Computed values

Within SevenNet-0 (machine-learned potential), YIn$_2$ in P4/nmm is found to have a formation energy from the elements of -0.40 eV per atom.

Fe$_3$AlO$_6$ in R3 (uniaxially strained by +1.6% along [0001], zero transverse strain) was studied in GGA-PBE, where its m$_h$* (harmonic average over directions) equals 1.358 m0, its largest on-site spin moment equals 3.781 μ_B, its strain energy equals 2.000 meV/atom and its stress along the uniaxial loading direction (positive for tension) equals 4.500 GPa.

In$_3$Ga$_4$AlSe$_8$ in P3m1 was studied in HSE06@PBE, where its theoretical minimum direct band gap equals 1.296 eV.

Within GGA-PBEsol, In$_2$AlSb$_3$ in I$\bar{4}$m2 (at the lattice parameters of Ga$_2$AlSb$_3$) is found to have a mean nearest-neighbour distance of 2.636 Å and a ⟨d⟩ from the In site to its 4 NNs of 2.696 Å.

A sheet of ZrS2 (+4.8% uniaxial strain in its plane, at right angles to a shortest lattice vector) was studied in LDA (remark: without LO-TO splitting), where its ω$_{max}$(Γ) equals 334 cm-1.

GaAlO3 in Cm (-1% biaxial strain in the (001) plane) was studied in GGA-PBEsol, where its atomic volume equals 9.9 Å^3/atom.

PbZnSe2 in P3m1 (at 4 GPa) was studied in PBE0@PBE, where its theoretical minimum direct band gap equals 2.504 eV.

A 2D form of WMoO$_6$ was studied in GGA-PBE (remark: doubtful), where its conduction band minimum below the vacuum level equals 7.80 eV.

Within GGA-PBE, Ge$_2$SnTiO$_6$ in P4/mmm is found to have a formation energy from the elements of -1.49 eV per atom.

NbW$_2$ in I4/mmm ((001)-plane biaxial strain: +1.6%) was studied in GGA-PBE, where its lattice parameter along the a axis equals 3.267 Å, its unit-cell parameter c equals 9.570 Å, its mass per unit volume equals 14.98 g cm⁻³, its mean nearest-neighbour distance equals 2.790 Å, its shortest W–X distance (X in the first shell) equals 2.773 Å and its distance from tungsten to the furthest atom in its first coordination sphere equals 2.824 Å.

Within GGA-PBE, InAl$_2$P$_3$ in Pmm2 (-3.6% equibiaxial strain in (010), other strain components zero) is found to have a mean nearest-neighbour distance of 2.358 Å, a shortest Al–X distance (X in the first shell) of 2.319 Å and a distance from aluminum to the furthest atom in its first coordination sphere of 2.363 Å.

NbC in P63/mmc was studied in GGA-PBE (remark: without LO-TO splitting), where its ω$_{max}$(Γ) equals 665 cm-1.

Within GGA-PBEsol, AgMg$_3$ in P6$_3$/mmc (at the lattice parameters of AgPb$_3$) (remark: doubtful) is found to have a D(E) averaged from about 0.2 eV below to about 0.2 eV above E$_F$ of 0.404 states/eV per atom.

ZrRuGe$_2$Si$_2$ in C2 (-3% strain applied along the [010] axis) was studied in GGA-PBE, where its strain energy equals 5.521 meV/atom and its stress along the uniaxial loading direction (positive for tension) equals -3.989 GPa.

PtNiSi$_4$ in R$\bar{3}$m was studied in GGA-PBEsol, where its mass per unit volume equals 6.954 g cm⁻³, its mean nearest-neighbour distance equals 2.365 Å, its lattice parameter along the a axis equals 3.962 Å, its unit-cell parameter c equals 19.29 Å and its ⟨d⟩ from the Pt site to its 8 NNs equals 2.472 Å.

Within PET-OMat-S (machine-learned potential), GeSiO$_4$ in I4$_1$md (uniaxially strained by +2.25% along [001], zero transverse strain) is found to have a strain energy of 7.783 meV/atom and a stress along the uniaxial loading direction (positive for tension) of 12.14 GPa.

rutile GeO$_2$ (+2.25% shear deformation between [100] and [001]) was studied in GGA-PBEsol, where its strain energy equals 2.155 meV/atom and its shear stress τ equals 3.199 GPa.

Ag$_6$SnSb in Pmm2 ((001)-plane biaxial strain: +1%) was studied in GGA-PBE, where its atomic volume equals 20.2 Å^3/atom.

BeMg$_3$Hg$_3$Te$_7$ in R3m was studied in LDA, where its theoretical minimum direct band gap equals 0.233 eV.

CoBiO$_4$ in Imma was studied in PBE+U, where its net magnetic moment μ equals 0.00 μB/atom.

CdSnO$_3$ in C2/m ((100)-plane biaxial strain: +1.6%) was studied in GGA-PBEsol, where its distance from oxygen to the furthest atom in its first coordination sphere equals 2.272 Å and its relative change in the (100) interplanar spacing equals -1.093 %.

Within GGA-PBEsol, MgHgPBr in R3m is found to have a formation energy from the elements of -0.45 eV per atom.

Within GGA-PBEsol, orthorhombic InS is found to have a wavenumber of the lowest-lying optical phonon at the Brillouin zone centre (negative if imaginary) of 42.03 cm-1.

AuO$_2$ in Fm$\bar{3}$m was studied in MACE-MPA-0 (machine-learned potential), where its bulk modulus equals 214 GPa.

Within r²SCAN, Cs2RbNiF6 in C2/m is found to have a largest on-site spin moment of 1.010 μ_B.

Fe3NiN in Pm-3m (+0.75% uniaxial strain along [110]) was studied in GGA-PBEsol (remark: doubtful), where its DOS at E$_F$ equals 1.057 states/eV per atom.

AgCuO in Cmcm ((100)-plane biaxial strain: +3%) was studied in GLLB-SC (remark: doubtful), where its electron effective mass equals 2.09 m0.

PdNiGeSi in Pmc2$_1$ (-1.2% strain applied along the [100] axis) was studied in LDA, where its D(E) averaged from about 0.2 eV below to about 0.2 eV above E$_F$ equals 0.251 states/eV per atom, its strain energy equals 0.759 meV/atom and its stress along the uniaxial loading direction (positive for tension) equals -1.377 GPa.

Tl2BC2 in I4/mmm was studied in GGA-PBE, where its formation energy from the elements equals 1.16 eV per atom.

Within r²SCAN+rVV10, hexagonal WSi2 in P6222 is found to have an atomic volume of 13.3 Å^3/atom. Experimentally, WSi2 (I4/mmm) has a volume of 13.48 Å³/atom (diffraction).

Within SevenNet-l3i5 (machine-learned potential), Hf3ZrN2 in Amm2 is found to have a bulk modulus of 176 GPa.

MgCdTe2 in R3m (-3% biaxial strain in the (0001) plane, other dimensions held) was studied in GLLB-SC, where its electron effective mass equals 0.15 m0.